Calculated properties

formula & symmetry & theory & result & observed \\
\hline
Sc2GaTe & Cmcm & PET-OMat-S (machine-learned potential) & G_Hill 38.21 GPa; isotropic Young's modulus in the Voigt–Reuss–Hill (VRH) scheme 95.79 GPa; VRH Poisson's ratio 0.253; aggregate compressional wave velocity VP 4.696 km s⁻¹; polycrystalline transverse sound velocity 2.699 km s⁻¹; ΘD (elastic) 315.1 K & - \\
Ba2GeO4 & P2_1/m & MACE-MPA-0 (machine-learned potential) & G_Hill 15.16 GPa; isotropic Young's modulus in the Voigt–Reuss–Hill (VRH) scheme 40.64 GPa; highest Γ-point phonon frequency of the simulation cell 678.0 cm^-1; VRH Poisson's ratio 0.341; aggregate compressional wave velocity VP 3.495 km s⁻¹; polycrystalline transverse sound velocity 1.719 km s⁻¹ & - \\
TiNb2Zn6 & P6/mmm & PET-OMat-S (machine-learned potential) & G_Hill 68.28 GPa; isotropic Young's modulus in the Voigt–Reuss–Hill (VRH) scheme 171.7 GPa; C11 219.9 GPa; C12 63.10 GPa; C13 82.87 GPa; C33 167.5 GPa & - \\
In4Al2P3Sb2As & R3 & PET-OMAD-S (machine-learned potential) & G_Hill 25.14 GPa; isotropic Young's modulus in the Voigt–Reuss–Hill (VRH) scheme 65.57 GPa; C11 88.71 GPa; C12 41.07 GPa; C13 33.19 GPa; C33 110.0 GPa & - \\
IrRu3O8 & R-3 & MACE-MPA-0 (machine-learned potential) & G_Hill 116.2 GPa; isotropic Young's modulus in the Voigt–Reuss–Hill (VRH) scheme 305.4 GPa; highest Γ-point phonon frequency of the simulation cell 558.3 cm^-1; ΔE_mix vs. Pa-3 RuO2 and Pa-3 IrO2 -2.897 meV atom⁻¹; VRH Poisson's ratio 0.314; aggregate compressional wave velocity VP 7.076 km s⁻¹ & - \\
AlSCl & P3m1 & HSE06+D3 & G_Hill 12.06 GPa; isotropic Young's modulus in the Voigt–Reuss–Hill (VRH) scheme 30.76 GPa; C11 89.78 GPa; C12 26.40 GPa; C13 3.77 GPa; C33 19.56 GPa & - \\
Ga2AlAsTe3 & Cm & DFT-r2SCAN & G_Hill 25.71 GPa; isotropic Young's modulus in the Voigt–Reuss–Hill (VRH) scheme 63.65 GPa; VRH Poisson's ratio 0.238; aggregate compressional wave velocity VP 3.822 km s⁻¹; polycrystalline transverse sound velocity 2.241 km s⁻¹; ΘD (elastic) 241.0 K & - \\
Ta5Te4 & I4/m & MACE-MPA-0 (machine-learned potential) & G_Hill 25.43 GPa; isotropic Young's modulus in the Voigt–Reuss–Hill (VRH) scheme 55.19 GPa; C11 51.83 GPa; C12 40.41 GPa; C13 -4.77 GPa; C33 46.62 GPa & - \\
Pd6Te5S & R32 & PET-OMAD-S (machine-learned potential) & G_Hill 13.38 GPa; isotropic Young's modulus in the Voigt–Reuss–Hill (VRH) scheme 38.63 GPa; highest Γ-point phonon frequency of the simulation cell 189.0 cm^-1; ΔE_mix vs. P63/mmc PdTe and P63/mmc PdS 27.91 meV atom⁻¹; VRH Poisson's ratio 0.444; aggregate compressional wave velocity VP 3.864 km s⁻¹ & - \\
IrRhIn2 & Fm-3m & PET-MAD-S 1.6 (machine-learned potential) & G_Hill 44.39 GPa; isotropic Young's modulus in the Voigt–Reuss–Hill (VRH) scheme 121.6 GPa; C11 179.4 GPa; C12 144.4 GPa; C44 81.26 GPa; VRH Poisson's ratio 0.370 & - \\
CaLaAl2Si2 & C2/m & SevenNet-0 (machine-learned potential) & G_Hill 22.58 GPa; isotropic Young's modulus in the Voigt–Reuss–Hill (VRH) scheme 59.20 GPa; C11 108.4 GPa; C12 56.52 GPa; C13 32.55 GPa; C33 53.53 GPa & - \\
Fe5Ni6Ge & Immm & SevenNet-l3i5 (machine-learned potential) & G_Hill 55.45 GPa; isotropic Young's modulus in the Voigt–Reuss–Hill (VRH) scheme 149.1 GPa; VRH Poisson's ratio 0.344; aggregate compressional wave velocity VP 5.263 km s⁻¹; polycrystalline transverse sound velocity 2.565 km s⁻¹; ΘD (elastic) 379.4 K & - \\
RhAl3S6 & R-3 & SevenNet-l3i5+D3(BJ) (machine-learned potential) & G_Hill 39.50 GPa; isotropic Young's modulus in the Voigt–Reuss–Hill (VRH) scheme 103.1 GPa; C11 160.5 GPa; C12 66.91 GPa; C13 60.02 GPa; C33 112.4 GPa & - \\
In3Ag5 & Amm2 & PET-OMat-S (machine-learned potential) & G_Hill 18.63 GPa; isotropic Young's modulus in the Voigt–Reuss–Hill (VRH) scheme 50.89 GPa; highest Γ-point phonon frequency of the simulation cell 146.9 cm^-1; mixing energy relative to Ag and In in the P63/mmc structure -35.04 meV atom⁻¹; VRH Poisson's ratio 0.366; aggregate compressional wave velocity VP 3.088 km s⁻¹ & - \\
Y2Zn8InGa & Immm & PET-OMAD-S (machine-learned potential) & G_Hill 40.05 GPa; isotropic Young's modulus in the Voigt–Reuss–Hill (VRH) scheme 103.1 GPa; highest Γ-point phonon frequency of the simulation cell 263.4 cm^-1; ΔE_mix vs. Cmmm YZn4Ga and Cmmm YZn4In 1.911 meV atom⁻¹; VRH Poisson's ratio 0.287; aggregate compressional wave velocity VP 4.345 km s⁻¹ & - \\
HgZnS2 & Pmn21 & DFT-PBEsol & G_Hill 23.54 GPa; isotropic Young's modulus in the Voigt–Reuss–Hill (VRH) scheme 63.29 GPa; VRH Poisson's ratio 0.344; aggregate compressional wave velocity VP 3.989 km s⁻¹; polycrystalline transverse sound velocity 1.944 km s⁻¹ & - \\
Zn2SiF8 & C2/m & DFT-PBEsol & G_Hill 29.45 GPa; isotropic Young's modulus in the Voigt–Reuss–Hill (VRH) scheme 78.29 GPa; VRH Poisson's ratio 0.329; aggregate compressional wave velocity VP 5.188 km s⁻¹; polycrystalline transverse sound velocity 2.619 km s⁻¹ & - \\
ZnS & C222 & PET-MAD-S 1.6+D3(BJ) (machine-learned potential) & G_Hill 43.33 GPa; isotropic Young's modulus in the Voigt–Reuss–Hill (VRH) scheme 112.1 GPa; VRH Poisson's ratio 0.294 & ZnS (F-43m): Young's modulus 74.5 GPa (Cleartran); ZnS (sphalerite, F-43m): shear modulus 32.3 GPa, Poisson's ratio 0.29 (CVD material) \\
antiperovskite Sr3SnO & Pm-3m & AM05 & G_Hill 37.80 GPa; isotropic Young's modulus in the Voigt–Reuss–Hill (VRH) scheme 89.34 GPa; C11 90.37 GPa; C12 24.97 GPa; C44 41.64 GPa; VRH Poisson's ratio 0.182 & - \\
BaPdInSn2 & I4mm & MACE-MPA-0 (machine-learned potential) & G_Hill 19.73 GPa; isotropic Young's modulus in the Voigt–Reuss–Hill (VRH) scheme 51.94 GPa; C11 72.87 GPa; C12 28.44 GPa; C13 38.11 GPa; C33 68.57 GPa & - \\
ZrMo3Hf2Ta2C4N4 & C2/m & PET-MAD-S 1.6 (machine-learned potential) & G_Hill 129.2 GPa; isotropic Young's modulus in the Voigt–Reuss–Hill (VRH) scheme 332.3 GPa; highest Γ-point phonon frequency of the simulation cell 672.9 cm^-1; VRH Poisson's ratio 0.286; aggregate compressional wave velocity VP 6.198 km s⁻¹; polycrystalline transverse sound velocity 3.394 km s⁻¹ & - \\
CaMnCl4 & P2/m & rVV10 & G_Hill 10.91 GPa; isotropic Young's modulus in the Voigt–Reuss–Hill (VRH) scheme 28.09 GPa; maximum site-projected spin moment 4.499 μB; VRH Poisson's ratio 0.288 & - \\
Hf6Nb6SnSi3 & R-3 & MACE-MPA-0 (machine-learned potential) & G_Hill 72.79 GPa; isotropic Young's modulus in the Voigt–Reuss–Hill (VRH) scheme 188.3 GPa; C11 238.0 GPa; C12 97.19 GPa; C13 111.6 GPa; C33 253.3 GPa & - \\
Ag2InGaGeO6 & C2 & MACE-MPA-0 (machine-learned potential) & G_Hill 33.80 GPa; isotropic Young's modulus in the Voigt–Reuss–Hill (VRH) scheme 90.64 GPa; highest Γ-point phonon frequency of the simulation cell 593.6 cm^-1; ΔE_mix vs. C2/m Ag2In2GeO6 and C2/m Ag2Ga2GeO6 12.65 meV atom⁻¹; VRH Poisson's ratio 0.341; aggregate compressional wave velocity VP 4.842 km s⁻¹ & - \\
Co12HfTiSi8 & P-6m2 & PET-OMat-S (machine-learned potential) & G_Hill 107.4 GPa; isotropic Young's modulus in the Voigt–Reuss–Hill (VRH) scheme 274.5 GPa; C11 329.6 GPa; C12 138.1 GPa; C13 146.8 GPa; C33 336.1 GPa & - \\
Mg5Pt2 & C2/c & SevenNet-l3i5 (machine-learned potential) & G_Hill 13.11 GPa; isotropic Young's modulus in the Voigt–Reuss–Hill (VRH) scheme 36.51 GPa; VRH Poisson's ratio 0.392; aggregate compressional wave velocity VP 3.452 km s⁻¹; polycrystalline transverse sound velocity 1.454 km s⁻¹; ΘD (elastic) 181.6 K & - \\
Y3Ru2Ni & P4/mmm & PET-OMat-S (machine-learned potential) & G_Hill 39.00 GPa; isotropic Young's modulus in the Voigt–Reuss–Hill (VRH) scheme 103.3 GPa; C11 180.3 GPa; C12 56.92 GPa; C13 63.48 GPa; C33 158.1 GPa & - \\
chalcopyrite AgGaSe2 & I-42d & PET-MAD-S 1.6+D3(BJ) (machine-learned potential) & G_Hill 16.03 GPa; isotropic Young's modulus in the Voigt–Reuss–Hill (VRH) scheme 43.89 GPa; C11 74.56 GPa; C12 51.07 GPa; C13 48.11 GPa; C33 61.50 GPa & C11 80.1 GPa (inelastic neutron scattering), C12 51.6 GPa (inelastic neutron scattering), C13 52.6 GPa (inelastic neutron scattering), C33 70.7 GPa (inelastic neutron scattering) \\
Hf4AuSnN2 & P-6m2 & SevenNet-l3i5 (machine-learned potential) & G_Hill 52.22 GPa; isotropic Young's modulus in the Voigt–Reuss–Hill (VRH) scheme 141.3 GPa; C11 215.5 GPa; C12 118.6 GPa; C13 131.9 GPa; C33 251.3 GPa & - \\
Ba2SrCaSe3S & Pm & PET-MAD-S 1.6 (machine-learned potential) & G_Hill 28.34 GPa; isotropic Young's modulus in the Voigt–Reuss–Hill (VRH) scheme 70.34 GPa; highest Γ-point phonon frequency of the simulation cell 208.3 cm^-1; ΔE_mix vs. P2/m Ba2SrCaSe4 and P2/m Ba2SrCaS4 3.592 meV atom⁻¹; VRH Poisson's ratio 0.241; aggregate compressional wave velocity VP 4.331 km s⁻¹ & - \\
ordered In0.2Al0.8Sb & I-4m2 & PET-MAD-S 1.6 (machine-learned potential) & G_Hill 24.79 GPa; isotropic Young's modulus in the Voigt–Reuss–Hill (VRH) scheme 63.66 GPa; C11 87.72 GPa; C12 21.72 GPa; C13 38.04 GPa; C33 70.83 GPa & - \\
Ta2CoSi2 & Immm & PET-OMat-S (machine-learned potential) & G_Hill 131.5 GPa; isotropic Young's modulus in the Voigt–Reuss–Hill (VRH) scheme 329.1 GPa; VRH Poisson's ratio 0.251; aggregate compressional wave velocity VP 5.933 km s⁻¹; polycrystalline transverse sound velocity 3.421 km s⁻¹; ΘD (elastic) 468.2 K & - \\